Computed values

When PdPt₂TeSe₅ in Cm is calculated with HSEsol (remark: doubtful), the density of states N(E) averaged over approximately E_F ± 0.2 eV is 0.155 states/eV per atom.

We ran LDA (VWN) on ordered Ta₀.₅Nb₀.₅W₃ in Cmmm (remark: doubtful) and found that its density of states N(E) averaged over approximately E_F ± 0.2 eV is 0.352 states/eV per atom.

We ran OFR2 on CsCl-type ruthenium aluminide (sheared by +4.5% between the [001] and [110] axes) and found that its density of states N(E) averaged over approximately E_F ± 0.2 eV is 0.771 states/eV per atom, its average electron speed at the Fermi level is 5.628 10⁵ m/s, its strain energy per atom is 11.51 meV/atom and its shear stress σ_s is 6.252 GPa.

In the lab, NiCo (alloy, Fm-3m) shows an ordered moment of 1.8 μB (for Co, neutron diffuse scattering). When L10 NiCo (P4/mmm before relaxation) is calculated with r2SCAN+SOC, the density of states N(E) averaged over approximately E_F ± 0.2 eV is 0.729 states/eV per atom, the maximum site-projected spin moment is 1.926 Bohr magnetons and the highest atom-resolved orbital moment m_L in absolute value is 0.072 Bohr magnetons.

When cubic Laves phase Zn₂Zr is calculated with GGA-PBEsol, the density of states N(E) averaged over approximately E_F ± 0.2 eV is 1.240 states/eV per atom.

When Rh₅Al₃ intermetallic in Cmmm (+0.5% (001) biaxial strain) is calculated with AM05, the density of states N(E) averaged over approximately E_F ± 0.2 eV is 0.676 states/eV per atom.

We ran GGA-PBEsol on Nb3Ru4Ti in I4/mmm and found that its density of states N(E) averaged over approximately E_F ± 0.2 eV is 0.914 states/eV per atom, its polycrystalline shear modulus in the Voigt-Reuss-Hill approximation is 82.20 GPa, its Young's modulus (Voigt–Reuss–Hill average) is 222.2 GPa, its elastic stiffness c11 is 348.8 GPa, its elastic stiffness c12 is 201.0 GPa and its elastic stiffness c13 is 204.0 GPa.

We ran r²SCAN on CuNb₆AsP in P-6 (-1.2% (0001) biaxial strain) and found that its density of states N(E) averaged over approximately E_F ± 0.2 eV is 0.823 states/eV per atom, its strain energy per atom is 3.541 meV/atom and its mean in-plane normal stress in the tension-positive convention is -2.965 GPa.

When Ti₆Si₂BC in C2/m is calculated with LDA, the density of states N(E) averaged over approximately E_F ± 0.2 eV is 0.694 states/eV per atom.

We ran GGA-PBEsol on CuSnPAs in I212121 and found that its density of states N(E) averaged over approximately E_F ± 0.2 eV is 0.481 states/eV per atom.

We ran r²SCAN on Sc₂NbB₆ (scandium niobium boride) in P6/mmm and found that its density of states N(E) averaged over approximately E_F ± 0.2 eV is 0.175 states/eV per atom.

We ran LDA on Nb₆NiCu intermetallic in Pm-3 and found that its density of states N(E) averaged over approximately E_F ± 0.2 eV is 1.333 states/eV per atom.

When Ca₂Ni₂O₅ (calcium nickel oxide) in P4/mmm is calculated with GGA-PBEsol, the density of states N(E) averaged over approximately E_F ± 0.2 eV is 0.652 states/eV per atom.

We ran r²SCAN on InCuSb in F-43m and found that its density of states N(E) averaged over approximately E_F ± 0.2 eV is 0.394 states/eV per atom, its polycrystalline shear modulus in the Voigt-Reuss-Hill approximation is 13.55 GPa, its Young's modulus (Voigt–Reuss–Hill average) is 38.27 GPa, its elastic stiffness c11 is 109.6 GPa, its elastic stiffness c12 is 54.30 GPa and its elastic stiffness c44 is 8.04 GPa.

When La₄O₃ (lanthanum oxide) in I4/mmm (-1% (001) biaxial strain) is calculated with TPSS, the density of states N(E) averaged over approximately E_F ± 0.2 eV is 0.633 states/eV per atom.

We ran LDA on Ru₃Pt₂NiAl₂ intermetallic in P4/mmm and found that its density of states N(E) averaged over approximately E_F ± 0.2 eV is 0.951 states/eV per atom.

When MnFeF₆ (manganese iron fluoride) in R-3 is calculated with BLYP (remark: not the ground state), the density of states N(E) averaged over approximately E_F ± 0.2 eV is 0.663 states/eV per atom, the spin polarization ratio near the Fermi energy is -43.20 % and the maximum site-projected spin moment is 3.689 Bohr magnetons.

We ran optB88-vdW+SOC on Ti2Co3Al in P4/mmm (-1.5% biaxial strain in the (001) plane) and found that its density of states N(E) averaged over approximately E_F ± 0.2 eV is 0.836 states/eV per atom, its maximum site-projected spin moment is 0.807 Bohr magnetons and its highest atom-resolved orbital moment m_L in absolute value is 0.025 Bohr magnetons.

We ran MS-PBEl on NbIr₄Al intermetallic in F-43m and found that its density of states N(E) averaged over approximately E_F ± 0.2 eV is 0.878 states/eV per atom.

We ran r²SCAN on ZnY₂Pd₃ intermetallic in P4/mmm (using the MgY₂Pd₃ cell parameters) (remark: doubtful: the k-mesh, or the interpolation on it, may be too coarse) and found that its density of states N(E) averaged over approximately E_F ± 0.2 eV is 0.508 states/eV per atom.

When Pt₇Cu intermetallic in Fm-3m (+3% (001) biaxial strain) is calculated with HSE, the density of states N(E) averaged over approximately E_F ± 0.2 eV is 0.678 states/eV per atom.

We ran r²SCAN on A15 CoV₃ (ε_biax = +2% in the (110) plane, all other strains zero) and found that its density of states N(E) averaged over approximately E_F ± 0.2 eV is 0.680 states/eV per atom and its mean in-plane normal stress in the tension-positive convention is 9.612 GPa.

We ran HSE on Ti₃Nb₂ZrGe₂Si in Amm2 and found that its density of states N(E) averaged over approximately E_F ± 0.2 eV is 0.209 states/eV per atom.

We ran GGA-PBEsol on WAs (tungsten arsenide) in Pnma (+3% (001) biaxial strain) and found that its density of states N(E) averaged over approximately E_F ± 0.2 eV is 0.459 states/eV per atom, its strain energy per atom is 20.34 meV/atom and its mean in-plane normal stress in the tension-positive convention is 6.369 GPa.

We ran HISS on PtPd₂Zn₆ intermetallic in C2/m (-1.5% (001) biaxial strain) and found that its density of states N(E) averaged over approximately E_F ± 0.2 eV is 0.205 states/eV per atom, its strain energy per atom is 2.881 meV/atom and its mean in-plane normal stress in the tension-positive convention is -1.471 GPa.

When Sr₂Zn₄Ga₃Sn intermetallic in P-4m2 (-2.4% (110) biaxial strain) is calculated with optPBE-vdW, the density of states N(E) averaged over approximately E_F ± 0.2 eV is 0.358 states/eV per atom.

We ran r2SCAN-L on Pt₂Ge₃ (platinum germanide) in P6₃/mmc (using the Pt₂Si₃ cell parameters) and found that its density of states N(E) averaged over approximately E_F ± 0.2 eV is 0.324 states/eV per atom.

We ran r²SCAN on Cu3Ag in I4/mmm (on the lattice of Cu3In) and found that its density of states N(E) averaged over approximately E_F ± 0.2 eV is 0.310 states/eV per atom.

We ran BEEF-vdW on TiAg₂Al₅ intermetallic in I4/mmm (using the TiCo₂Al₅ cell parameters) and found that its density of states N(E) averaged over approximately E_F ± 0.2 eV is 0.385 states/eV per atom.

We ran GGA-PBEsol on PtAg₃Cu₄ intermetallic in Pmm2 (ε_biax = +1.5% in the (010) plane, all other strains zero) and found that its density of states N(E) averaged over approximately E_F ± 0.2 eV is 0.252 states/eV per atom, its strain energy per atom is 5.768 meV/atom and its mean in-plane normal stress in the tension-positive convention is 4.516 GPa.

When Sc₂TaCo intermetallic in Imm2 (-1% (010) biaxial strain) is calculated with AM05, the density of states N(E) averaged over approximately E_F ± 0.2 eV is 0.935 states/eV per atom and the average electron speed at the Fermi level is 2.484 10⁵ m/s.

When LaTeSe₂O in P4/nmm (ε_biax = +2.25% in the (001) plane, all other strains zero) is calculated with GGA-PBEsol, the density of states N(E) averaged over approximately E_F ± 0.2 eV is 0.180 states/eV per atom and the mean in-plane normal stress in the tension-positive convention is 4.006 GPa.